Q: What does vdW-DF-C09 give for KAg2SbS4 in I-42m (remark: doubtful: it relaxed to a cell whose proportions differ from the given one's by over 8%)?
A: The volume is 24.6 Å³ per atom.
Experiment gives it a volume of 25.01 Å³/atom (diffraction).

Task: estimate the PET-MAD-S 1.6 (machine-learned potential) result for AlInAsSb in No. 25 (-0.5% biaxial strain in the (001) plane).
Answer: volume 28.6 Å³ per atom

Task: estimate the r²SCAN result for ZrTiS4 in Pmmn.
Answer: hole mass (harmonic mean over directions) 0.399 m_e

Task: estimate the MACE-MPA-0 (machine-learned potential) result for Al2GaN3 in No. 8 (Cm order with 50% unlike pairs).
Answer: energy of formation -1.15 eV per atom

Task: estimate the PBE result for Sn2GeTe3 in No. 164.
Answer: volume 30.8 Å³ per atom

Task: estimate the PBEsol result for TaAgCs2S4 in No. 70.
Answer: calculated band gap 2.49 eV

Q: What does SevenNet-0+D3(BJ) (machine-learned potential) give for Al4As3Sb in No. 8 (+3% biaxial strain in the (010) plane)?
A: The energy relative to the unstrained cell is 15.52 meV/atom and the mean in-plane stress, positive in tension is 3.374 GPa.

Task: estimate the PBEsol result for InScN2 in No. 123 (remark: doubtful).
Answer: hole mass (harmonic mean over directions) 0.508 m_e

Q: What does r²SCAN give for Si3GeSn2 in No. 8?
A: The density of states within about 0.2 eV of the Fermi level is 0.053 states/eV per atom.

Task: estimate the PBEsol result for InAu4Si in No. 5.
Answer: density of states within about 0.2 eV of the Fermi level 0.308 states/eV per atom

Task: estimate the SevenNet-l3i5 (machine-learned potential) result for YF3 in Fm-3m.
Answer: energy of formation -3.82 eV per atom
In experiments on YF3 (Pnma), the formation enthalpy is -1718.8 kJ/mol (298 K).

Task: estimate the r²SCAN result for inverse perovskite PbBa3O (remark: doubtful: two programs disagree under PBEsol).
Answer: density 6.388 g/cm³